DFT results

VReS3Se (P3m1) / r²SCAN (remark: doubtful: a missing or small moment may come from starting with too little spin, or none) / density of states within about 0.2 eV of the Fermi level 0.876 states/eV per atom
YRu2AsSi (I4mm) / GGA-PBEsol / density of states within about 0.2 eV of the Fermi level 0.351 states/eV per atom / shear modulus (Hill average) 89.14 GPa / Young's modulus (Hill average) 226.4 GPa / elastic constant C11 286.8 GPa / elastic constant C12 123.8 GPa / elastic constant C13 100.1 GPa
MgPb5 (P-62m) / WC / density of states within about 0.2 eV of the Fermi level 0.541 states/eV per atom
Ti4Co3Cu (Pmmm), +1.5% shear strain between [100] and [010] / GGA-PBEsol / density of states within about 0.2 eV of the Fermi level 1.078 states/eV per atom / spin polarisation near the Fermi level 6.98 % / largest spin moment on one atom 0.361 μB / energy relative to the unstrained cell 0.622 meV/atom / shear stress 1.014 GPa
MoCu$_{2}$ (Fd-3m) / HSEsol+SOC / density of states within about 0.2 eV of the Fermi level 0.651 states/eV per atom
HfNbC (R3m) / HSE / density of states within about 0.2 eV of the Fermi level 0.507 states/eV per atom / mean Fermi velocity 5.060 10⁵ m/s
ScMgPd$_{6}$ (P4/mmm) / GGA-PBEsol / density of states within about 0.2 eV of the Fermi level 0.948 states/eV per atom / shear modulus (Hill average) 58.52 GPa / Young's modulus (Hill average) 156.3 GPa / elastic constant C11 203.7 GPa / elastic constant C12 135.5 GPa / elastic constant C13 137.2 GPa
Hf$_{3}$TiIr$_{4}$ (Imm2), biaxial ε$_{∥}$ = -0.5%, (100) plane / GGA-PBEsol / density of states within about 0.2 eV of the Fermi level 0.698 states/eV per atom / energy relative to the unstrained cell 1.186 meV/atom / mean in-plane stress, positive in tension -2.081 GPa
Sn$_{3}$Ge$_{4}$C (P3m1), +1% [0001] uniaxial strain / GGA-PBEsol (remark: doubtful) / density of states within about 0.2 eV of the Fermi level 0.145 states/eV per atom
FeV (Pm-3m), biaxial ε$_{∥}$ = -1%, (001) plane / r²SCAN (remark: doubtful) / density of states within about 0.2 eV of the Fermi level 0.894 states/eV per atom / mean Fermi velocity 3.709 10⁵ m/s / spin polarisation near the Fermi level 24.91 % / largest spin moment on one atom 2.415 μB / energy relative to the unstrained cell 2.141 meV/atom / mean in-plane stress, positive in tension -2.334 GPa; vs observed: unstrained FeV (CsCl type, ordered, Pm-3m): ordered moment 1.14 μB (for Fe, approximate, derived from sublattice moments of 80% ordered sample)
HfZr$_{2}$TiN$_{2}$ (Pm) / vdW-DF-cx / density of states within about 0.2 eV of the Fermi level 0.489 states/eV per atom
TaHfWMo (P4mm) / LDA / density of states within about 0.2 eV of the Fermi level 1.107 states/eV per atom / mean Fermi velocity 5.046 10⁵ m/s
CaAlAs (I4/mmm) / r²SCAN / density of states within about 0.2 eV of the Fermi level 0.465 states/eV per atom
HfPtRhIn (F-43m) / GGA-PBEsol / density of states within about 0.2 eV of the Fermi level 0.569 states/eV per atom / mean Fermi velocity 5.151 10⁵ m/s / Drude plasma energy (mean over directions) 5.025 eV / resistivity times mean free path, ρλ (mean over directions) 10.93 10⁻¹⁶ Ω m²
LaScNi$_{2}$Al$_{2}$ (P-3m1) / SCAN / density of states within about 0.2 eV of the Fermi level 0.839 states/eV per atom
Ag$_{3}$Pt$_{5}$ (Amm2) / LDA (remark: doubtful) / density of states within about 0.2 eV of the Fermi level 0.803 states/eV per atom
Cu$_{3}$Ni (R-3m) / r²SCAN / density of states within about 0.2 eV of the Fermi level 0.485 states/eV per atom / mean Fermi velocity 5.748 10⁵ m/s
Sc3Se2Te2 (C2/m) / HSE / density of states within about 0.2 eV of the Fermi level 0.332 states/eV per atom / shear modulus (Hill average) 33.91 GPa / Young's modulus (Hill average) 82.71 GPa / Poisson's ratio (Hill average) 0.219 / longitudinal speed of sound in a polycrystal 4.322 km/s / transverse speed of sound in a polycrystal 2.591 km/s
Ca$_{2}$N$_{2}$F (C2/c), biaxial ε$_{∥}$ = -1%, (001) plane / optB86b-vdW / density of states within about 0.2 eV of the Fermi level 0.289 states/eV per atom
BaCu$_{2}$InSn (I-4m2) / r²SCAN / density of states within about 0.2 eV of the Fermi level 0.504 states/eV per atom / Drude plasma energy (mean over directions) 5.101 eV / Drude plasma energy (in the basal plane) 5.676 eV / Drude plasma energy (along c) 3.693 eV / resistivity times mean free path, ρλ (mean over directions) 13.48 10⁻¹⁶ Ω m² / resistivity times mean free path, ρλ (in the basal plane) 10.92 10⁻¹⁶ Ω m²
V2O3 (Immm) / r²SCAN / density of states within about 0.2 eV of the Fermi level 0.455 states/eV per atom / Drude plasma energy (mean over directions) 2.760 eV / resistivity times mean free path, ρλ (mean over directions) 16.60 10⁻¹⁶ Ω m²; vs observed: V2O3 (R-3c): plasma energy 1.34 eV (in the basal plane, with a mid-infrared band fitted separately, at 200 K, from reflectance in the basal plane, on a single crystal)
ZrCo$_{4}$Sn (F-43m) / HSE / density of states within about 0.2 eV of the Fermi level 0.200 states/eV per atom / spin polarisation near the Fermi level -47.05 % / largest spin moment on one atom 1.945 μB
Sc$_{2}$PBi (P6$_{3}$/mmc), biaxial ε$_{∥}$ = +0.5%, (11-20) plane / LDA (remark: doubtful: it relaxed to a cell whose proportions differ from the given one's by over 8%) / density of states within about 0.2 eV of the Fermi level 0.672 states/eV per atom / energy relative to the unstrained cell 0.292 meV/atom / mean in-plane stress, positive in tension 0.401 GPa
Ti$_{2}$V$_{3}$Pd (R-3m), with the lattice vectors of Ti$_{2}$V$_{3}$Ni / GGA-PBEsol / density of states within about 0.2 eV of the Fermi level 0.843 states/eV per atom
Sn$_{2}$SiGe$_{3}$ (P3m1) / WC / density of states within about 0.2 eV of the Fermi level 0.063 states/eV per atom
VMnFeSn (F-43m), with the lattice vectors of TaMnFeSn / r²SCAN (remark: doubtful) / density of states within about 0.2 eV of the Fermi level 0.845 states/eV per atom / mean Fermi velocity 2.372 10⁵ m/s / spin polarisation near the Fermi level -57.77 % / largest spin moment on one atom 3.384 μB
TaNiSi (C2/m) / r²SCAN / density of states within about 0.2 eV of the Fermi level 0.438 states/eV per atom / Drude plasma energy (mean over directions) 3.735 eV / resistivity times mean free path, ρλ (mean over directions) 15.12 10⁻¹⁶ Ω m²
Mg$_{4}$Cu$_{2}$In (R-3m) / GGA-PBEsol / density of states within about 0.2 eV of the Fermi level 0.350 states/eV per atom / shear modulus (Hill average) 13.29 GPa / Young's modulus (Hill average) 36.74 GPa / elastic constant C11 84.98 GPa / elastic constant C12 65.65 GPa / elastic constant C13 27.60 GPa
Ti$_{2}$Pd$_{2}$NiCuZn$_{2}$ (P-4m2) / r²SCAN / density of states within about 0.2 eV of the Fermi level 0.726 states/eV per atom
WPd2In (P4/mmm) / GGA-PBEsol / density of states within about 0.2 eV of the Fermi level 0.618 states/eV per atom / shear modulus (Hill average) 70.30 GPa / Young's modulus (Hill average) 187.7 GPa / elastic constant C11 314.1 GPa / elastic constant C12 111.3 GPa / elastic constant C13 151.4 GPa
awaruite (Ni$_{3}$Fe) / GGA-PBEsol / density of states within about 0.2 eV of the Fermi level 0.732 states/eV per atom / mean Fermi velocity 3.262 10⁵ m/s / spin polarisation near the Fermi level -59.26 % / largest spin moment on one atom 2.871 μB; vs observed: ordered moment 2.97 μB (Cu3Au type, for Fe, ordered, neutron diffraction)
WPt2 (Immm), at 8 GPa / LAK / density of states within about 0.2 eV of the Fermi level 0.520 states/eV per atom / mean Fermi velocity 5.955 10⁵ m/s